Simulation summary

DFT (r2SCAN) gives Zn2PdMgSr (Imm2, #44) a plasma frequency ω_p of 5.35 eV, a square root of the mean-square Fermi velocity of 7.34 ×10⁵ m/s, a resistivity–mean free path product (ρλ) of 13.8 ×10⁻¹⁶ Ω m², a ħω_p,min of 4.80 eV, a max. plasma freq. of 5.67 eV and a resistivity scaling figure of merit ρλ for the best axis of 12.2 ×10⁻¹⁶ Ω m².
DFT (r2SCAN) predicts that Cu2Pd7La3 (R-3m, #166) has a plasma frequency ω_p of 2.88 eV, a square root of the mean-square Fermi velocity of 3.40 ×10⁵ m/s, a resistivity–mean free path product (ρλ) of 21.5 ×10⁻¹⁶ Ω m², a ħω_p,min of 2.46 eV, a max. plasma freq. of 3.58 eV and a resistivity scaling figure of merit ρλ for the best axis of 14.4 ×10⁻¹⁶ Ω m².
DFT (r2SCAN) gives Rh2AgGa2 (P4/mbm) a plasma frequency ω_p of 4.64 eV, a square root of the mean-square Fermi velocity of 6.06 ×10⁵ m/s, a resistivity–mean free path product (ρλ) of 15.3 ×10⁻¹⁶ Ω m², a ħω_p,min of 4.51 eV, a max. plasma freq. of 4.71 eV and a resistivity scaling figure of merit ρλ for the best axis of 14.8 ×10⁻¹⁶ Ω m².
DFT (r2SCAN) gives YAu4Sn (P6/mmm) a plasma frequency ω_p of 5.60 eV, a square root of the mean-square Fermi velocity of 7.95 ×10⁵ m/s, a resistivity–mean free path product (ρλ) of 13.5 ×10⁻¹⁶ Ω m², a ħω_p,min of 4.10 eV, a max. plasma freq. of 6.22 eV and a resistivity scaling figure of merit ρλ for the best axis of 11.2 ×10⁻¹⁶ Ω m².
DFT (r2SCAN) gives MgCuSbSe3 (P21/m, #11) a plasma frequency ω_p of 1.19 eV, a square root of the mean-square Fermi velocity of 2.49 ×10⁵ m/s, a resistivity–mean free path product (ρλ) of 95.7 ×10⁻¹⁶ Ω m², a ħω_p,min of 0.67 eV, a max. plasma freq. of 1.73 eV and a resistivity scaling figure of merit ρλ for the best axis of 47.8 ×10⁻¹⁶ Ω m².
DFT (r2SCAN) predicts that MoSc2Ge2 (P4/mbm, #127) has a plasma frequency ω_p of 1.57 eV, a square root of the mean-square Fermi velocity of 2.12 ×10⁵ m/s, a resistivity–mean free path product (ρλ) of 46.9 ×10⁻¹⁶ Ω m², a ħω_p,min of 1.47 eV, a max. plasma freq. of 1.75 eV and a resistivity scaling figure of merit ρλ for the best axis of 41.9 ×10⁻¹⁶ Ω m².
DFT (r2SCAN) predicts that SrGa2Sn (Pnma) has a plasma frequency ω_p of 2.68 eV, a square root of the mean-square Fermi velocity of 5.16 ×10⁵ m/s, a resistivity–mean free path product (ρλ) of 39.7 ×10⁻¹⁶ Ω m², a ħω_p,min of 1.63 eV, a max. plasma freq. of 3.98 eV and a resistivity scaling figure of merit ρλ for the best axis of 20.3 ×10⁻¹⁶ Ω m².
DFT (r2SCAN) gives AlGa2Rh2NiHf3 (Amm2, #38) a plasma frequency ω_p of 3.02 eV, a square root of the mean-square Fermi velocity of 3.13 ×10⁵ m/s, a resistivity–mean free path product (ρλ) of 20.9 ×10⁻¹⁶ Ω m², a ħω_p,min of 1.67 eV, a max. plasma freq. of 4.63 eV and a resistivity scaling figure of merit ρλ for the best axis of 10.4 ×10⁻¹⁶ Ω m².
DFT (r2SCAN) predicts that ZrPu2Na3S6 (C2/m, #12) has a plasma frequency ω_p of 0.71 eV, a square root of the mean-square Fermi velocity of 1.19 ×10⁵ m/s, a resistivity–mean free path product (ρλ) of 133 ×10⁻¹⁶ Ω m², a ħω_p,min of 0.42 eV, a max. plasma freq. of 0.88 eV and a resistivity scaling figure of merit ρλ for the best axis of 81.3 ×10⁻¹⁶ Ω m².
DFT (r2SCAN) gives Pd2Ni2TiZrHfAs4 (Pm, #6) a plasma frequency ω_p of 1.18 eV, a square root of the mean-square Fermi velocity of 2.56 ×10⁵ m/s, a resistivity–mean free path product (ρλ) of 97.4 ×10⁻¹⁶ Ω m², a ħω_p,min of 1.05 eV, a max. plasma freq. of 1.36 eV and a resistivity scaling figure of merit ρλ for the best axis of 75.6 ×10⁻¹⁶ Ω m².
DFT (r2SCAN) predicts that IrRh2Se6 (C2/m, #12) has a plasma frequency ω_p of 1.93 eV, a square root of the mean-square Fermi velocity of 3.66 ×10⁵ m/s, a resistivity–mean free path product (ρλ) of 51.1 ×10⁻¹⁶ Ω m², a ħω_p,min of 1.16 eV, a max. plasma freq. of 2.36 eV and a resistivity scaling figure of merit ρλ for the best axis of 34.7 ×10⁻¹⁶ Ω m².
DFT (r2SCAN) predicts that LaPtGa2 (Cmcm) has a plasma frequency ω_p of 3.16 eV, a square root of the mean-square Fermi velocity of 3.37 ×10⁵ m/s, a resistivity–mean free path product (ρλ) of 18.1 ×10⁻¹⁶ Ω m², a ħω_p,min of 2.59 eV, a max. plasma freq. of 3.79 eV and a resistivity scaling figure of merit ρλ for the best axis of 13.2 ×10⁻¹⁶ Ω m².
DFT (r2SCAN) gives Ir5NiFe2 (I4/mmm, #139) a plasma frequency ω_p of 4.04 eV, a square root of the mean-square Fermi velocity of 3.21 ×10⁵ m/s, a resistivity–mean free path product (ρλ) of 11.1 ×10⁻¹⁶ Ω m², a ħω_p,min of 2.88 eV, a max. plasma freq. of 4.51 eV and a resistivity scaling figure of merit ρλ for the best axis of 9.14 ×10⁻¹⁶ Ω m².
DFT (r2SCAN) predicts that Ni4MnSb (C2/m, #12) has a plasma frequency ω_p of 3.17 eV, a square root of the mean-square Fermi velocity of 3.18 ×10⁵ m/s, a resistivity–mean free path product (ρλ) of 16.8 ×10⁻¹⁶ Ω m², a ħω_p,min of 2.45 eV, a max. plasma freq. of 3.79 eV and a resistivity scaling figure of merit ρλ for the best axis of 11.8 ×10⁻¹⁶ Ω m².
DFT (r2SCAN) gives BiRh2Ca2 (C2/c, #15) a plasma frequency ω_p of 2.48 eV, a square root of the mean-square Fermi velocity of 4.32 ×10⁵ m/s, a resistivity–mean free path product (ρλ) of 37.8 ×10⁻¹⁶ Ω m², a ħω_p,min of 1.76 eV, a max. plasma freq. of 3.29 eV and a resistivity scaling figure of merit ρλ for the best axis of 24.4 ×10⁻¹⁶ Ω m².
DFT (r2SCAN) gives PbSr2Ge2 (Cmmm, #65) a plasma frequency ω_p of 4.06 eV, a square root of the mean-square Fermi velocity of 7.38 ×10⁵ m/s, a resistivity–mean free path product (ρλ) of 24.3 ×10⁻¹⁶ Ω m², a ħω_p,min of 3.74 eV, a max. plasma freq. of 4.60 eV and a resistivity scaling figure of merit ρλ for the best axis of 20.4 ×10⁻¹⁶ Ω m².
DFT (r2SCAN) gives Cu2FeGa (P4/mmm) a plasma frequency ω_p of 4.04 eV, a square root of the mean-square Fermi velocity of 3.89 ×10⁵ m/s, a resistivity–mean free path product (ρλ) of 14.2 ×10⁻¹⁶ Ω m², a ħω_p,min of 2.13 eV, a max. plasma freq. of 4.72 eV and a resistivity scaling figure of merit ρλ for the best axis of 11.3 ×10⁻¹⁶ Ω m².
DFT (r2SCAN) gives GdPd2Si2 (I4/mmm) a plasma frequency ω_p of 4.96 eV, a square root of the mean-square Fermi velocity of 6.19 ×10⁵ m/s, a resistivity–mean free path product (ρλ) of 12.9 ×10⁻¹⁶ Ω m², a ħω_p,min of 4.26 eV, a max. plasma freq. of 6.11 eV and a resistivity scaling figure of merit ρλ for the best axis of 8.91 ×10⁻¹⁶ Ω m².
DFT (r2SCAN) predicts that InCoYLa2 (P4/mmm, #123) has a plasma frequency ω_p of 3.62 eV, a square root of the mean-square Fermi velocity of 4.04 ×10⁵ m/s, a resistivity–mean free path product (ρλ) of 16.2 ×10⁻¹⁶ Ω m², a ħω_p,min of 2.72 eV, a max. plasma freq. of 4.00 eV and a resistivity scaling figure of merit ρλ for the best axis of 13.6 ×10⁻¹⁶ Ω m².
DFT (r2SCAN) gives ScTiAl2 (P4/mmm) a plasma frequency ω_p of 3.70 eV, a square root of the mean-square Fermi velocity of 4.55 ×10⁵ m/s, a resistivity–mean free path product (ρλ) of 18.1 ×10⁻¹⁶ Ω m², a ħω_p,min of 2.55 eV, a max. plasma freq. of 4.16 eV and a resistivity scaling figure of merit ρλ for the best axis of 14.7 ×10⁻¹⁶ Ω m².
DFT (r2SCAN) gives Au4Na4Rb3 (Immm, #71) a plasma frequency ω_p of 2.35 eV, a square root of the mean-square Fermi velocity of 4.34 ×10⁵ m/s, a resistivity–mean free path product (ρλ) of 42.4 ×10⁻¹⁶ Ω m², a ħω_p,min of 1.80 eV, a max. plasma freq. of 2.65 eV and a resistivity scaling figure of merit ρλ for the best axis of 32.7 ×10⁻¹⁶ Ω m².
DFT (r2SCAN) predicts that pyrite-type PbO2 (Pa-3) has a plasma frequency ω_p of 0.50 eV, a square root of the mean-square Fermi velocity of 1.91 ×10⁵ m/s and a resistivity–mean free path product (ρλ) of 514 ×10⁻¹⁶ Ω m².
DFT (r2SCAN) gives TiW2Ir9 (P4/mmm) a plasma frequency ω_p of 5.03 eV, a square root of the mean-square Fermi velocity of 6.07 ×10⁵ m/s, a resistivity–mean free path product (ρλ) of 12.5 ×10⁻¹⁶ Ω m², a ħω_p,min of 4.45 eV, a max. plasma freq. of 5.30 eV and a resistivity scaling figure of merit ρλ for the best axis of 11.4 ×10⁻¹⁶ Ω m².
DFT (r2SCAN) gives Sc2NiSi2 (P4/mbm) a plasma frequency ω_p of 2.22 eV, a square root of the mean-square Fermi velocity of 2.70 ×10⁵ m/s, a resistivity–mean free path product (ρλ) of 28.2 ×10⁻¹⁶ Ω m², a ħω_p,min of 2.00 eV, a max. plasma freq. of 2.61 eV and a resistivity scaling figure of merit ρλ for the best axis of 20.7 ×10⁻¹⁶ Ω m².
DFT (r2SCAN) predicts that In5Au6 (Cmmm, #65) has a plasma frequency ω_p of 6.22 eV, a square root of the mean-square Fermi velocity of 9.71 ×10⁵ m/s, a resistivity–mean free path product (ρλ) of 13.0 ×10⁻¹⁶ Ω m², a ħω_p,min of 5.29 eV, a max. plasma freq. of 6.96 eV and a resistivity scaling figure of merit ρλ for the best axis of 10.7 ×10⁻¹⁶ Ω m².
DFT (r2SCAN) predicts that V3TiC (Pnma, #62) has a plasma frequency ω_p of 2.79 eV, a square root of the mean-square Fermi velocity of 2.31 ×10⁵ m/s, a resistivity–mean free path product (ρλ) of 15.9 ×10⁻¹⁶ Ω m², a ħω_p,min of 1.51 eV, a max. plasma freq. of 3.75 eV and a resistivity scaling figure of merit ρλ for the best axis of 9.38 ×10⁻¹⁶ Ω m².
DFT (r2SCAN) gives Al2RhRu (P4/mmm, #123) a plasma frequency ω_p of 5.91 eV, a square root of the mean-square Fermi velocity of 7.09 ×10⁵ m/s, a resistivity–mean free path product (ρλ) of 10.7 ×10⁻¹⁶ Ω m², a ħω_p,min of 5.75 eV, a max. plasma freq. of 5.98 eV and a resistivity scaling figure of merit ρλ for the best axis of 10.1 ×10⁻¹⁶ Ω m².
DFT (r2SCAN) predicts that Co2GdSiC (Cmcm, #63) has a plasma frequency ω_p of 2.38 eV, a square root of the mean-square Fermi velocity of 3.01 ×10⁵ m/s, a resistivity–mean free path product (ρλ) of 28.7 ×10⁻¹⁶ Ω m², a ħω_p,min of 1.94 eV, a max. plasma freq. of 2.79 eV and a resistivity scaling figure of merit ρλ for the best axis of 21.6 ×10⁻¹⁶ Ω m².
DFT (r2SCAN) predicts that Ag5MgCa6 (P2/m, #10) has a plasma frequency ω_p of 5.29 eV, a square root of the mean-square Fermi velocity of 5.69 ×10⁵ m/s, a resistivity–mean free path product (ρλ) of 11.2 ×10⁻¹⁶ Ω m², a ħω_p,min of 4.99 eV, a max. plasma freq. of 5.45 eV and a resistivity scaling figure of merit ρλ for the best axis of 10.6 ×10⁻¹⁶ Ω m².
DFT (r2SCAN) gives AlPuB4 (Pbam, #55) a plasma frequency ω_p of 0.73 eV, a square root of the mean-square Fermi velocity of 1.54 ×10⁵ m/s, a resistivity–mean free path product (ρλ) of 230 ×10⁻¹⁶ Ω m², a ħω_p,min of 0.37 eV, a max. plasma freq. of 1.11 eV and a resistivity scaling figure of merit ρλ for the best axis of 113 ×10⁻¹⁶ Ω m².
DFT (r2SCAN) gives NbN (P-62m) a plasma frequency ω_p of 3.07 eV, a square root of the mean-square Fermi velocity of 6.08 ×10⁵ m/s, a resistivity–mean free path product (ρλ) of 34.7 ×10⁻¹⁶ Ω m², a ħω_p,min of 2.99 eV, a max. plasma freq. of 3.11 eV and a resistivity scaling figure of merit ρλ for the best axis of 33.3 ×10⁻¹⁶ Ω m². Experiment gives NbN (Fm-3m) a plasma energy of 9.15 eV (film, Drude-Lorentz fit to a published dielectric function).
DFT (r2SCAN) gives NiCr4V5 (P4/mmm, #123) a plasma frequency ω_p of 4.24 eV, a square root of the mean-square Fermi velocity of 3.24 ×10⁵ m/s, a resistivity–mean free path product (ρλ) of 9.86 ×10⁻¹⁶ Ω m², a ħω_p,min of 3.45 eV, a max. plasma freq. of 4.59 eV and a resistivity scaling figure of merit ρλ for the best axis of 8.29 ×10⁻¹⁶ Ω m².